First-principles data

1. CoBi3 (space group P2/c), no spin: r2SCAN+rVV10 formation energy 0.26 eV per atom
2. BaZnSbTe$_4$ (space group I4/mcm): r2SCAN meta-GGA formation energy -0.62 eV per atom
3. Ba$_2$HfNbTe$_6$ (space group P$\bar{1}$): r2SCAN meta-GGA formation energy -1.27 eV per atom
4. Co$_6$NiPd (space group Fm$\bar{3}$m): r2SCAN meta-GGA formation energy 0.04 eV per atom
5. Ba3MnTa2O9 (space group P-3m1): r2SCAN+U formation energy -3.26 eV per atom
6. Cr$_3$O$_8$ (space group P4$_2$/mcm): r2SCAN+U formation energy -1.52 eV per atom
7. ThTi6N2 (space group P21212): r2SCAN meta-GGA formation energy -0.93 eV per atom
8. Ba$_3$NiTe$_4$ (space group I$\bar{4}$m2): r2SCAN meta-GGA formation energy -1.59 eV per atom
9. Ni$_6$CoMn$_8$O$_{23}$F (space group P1): HSE06 hybrid DFT formation energy -1.60 eV per atom
10. HgAlSiSb$_3$ (space group Pm): r2SCAN+rVV10 formation energy -0.03 eV per atom
11. BiIn$_2$Se$_5$ (space group C2/m), no spin: r2SCAN+rVV10 formation energy -0.53 eV per atom
12. P$_2$S$_7$ (space group P2$_1$/c): r2SCAN+rVV10 formation energy -0.17 eV per atom
13. 6R-CaGe2 (space group R-3m): r2SCAN meta-GGA formation energy -0.56 eV per atom
14. CuTaWO7 (space group P21/c): r2SCAN+rVV10 formation energy -2.10 eV per atom
15. K$_2$Mn$_2$O$_3$ (space group P2$_1$/c): r2SCAN+U formation energy -1.76 eV per atom
16. Ca$_2$CuGe$_2$As (space group R3m): r2SCAN meta-GGA formation energy -0.74 eV per atom
17. BaSrInF$_7$ (space group Pnma): r2SCAN meta-GGA formation energy -3.70 eV per atom
18. ScTi$_2$Se$_6$ (space group P$\bar{3}$1m): r2SCAN+rVV10 formation energy -1.36 eV per atom
19. Mg$_2$Ta$_9$Be$_{36}$C$_{28}$ (space group P4/mmm): r2SCAN meta-GGA formation energy -0.34 eV per atom
20. Nb4V3Mn11 (space group P4/mmm): DFT (PBEsol) formation energy 0.01 eV per atom
21. Mn$_3$Cu$_3$Ge$_2$ (space group P$\bar{6}$m2): r2SCAN meta-GGA formation energy -0.04 eV per atom
22. Co$_2$Pt$_8$Be$_7$Ga$_3$ (space group P4/mmm): r2SCAN meta-GGA formation energy -0.62 eV per atom
23. Sr$_3$LaWN$_5$ (space group P2$_1$/c): r2SCAN meta-GGA formation energy -1.21 eV per atom
24. SnMo$_2$O$_5$ (space group P$\bar{1}$): r2SCAN+rVV10 formation energy -1.89 eV per atom
25. Ru3Rh (space group Pm-3m): r2SCAN meta-GGA formation energy 0.09 eV per atom
26. NiPd4Hg3 (space group P4/mmm): r2SCAN meta-GGA formation energy -0.15 eV per atom
27. Al$_2$NbO$_5$ (space group Pnnm): r2SCAN meta-GGA formation energy -2.97 eV per atom
28. technetium(VI) oxide (TcO$_3$) (space group Pm$\bar{3}$m): HSE06 hybrid DFT formation energy -1.18 eV per atom
29. NFO (NiFe$_2$O$_4$) (space group Ima2): r2SCAN+U formation energy -1.48 eV per atom [expt.: NiFe2O4 (alloy, Fd-3m): formation enthalpy -1071 kJ/mol (298.15 K, assessed experimental thermochemistry)]
30. Y$_5$Si$_3$C (space group P6$_3$/mcm): r2SCAN+rVV10 formation energy -0.74 eV per atom
31. LaZrO$_2$ (space group Fd$\bar{3}$m): r2SCAN meta-GGA formation energy -2.77 eV per atom
32. Mg$_4$VO$_5$ (space group R$\bar{3}$m): HSE06 hybrid DFT formation energy -2.74 eV per atom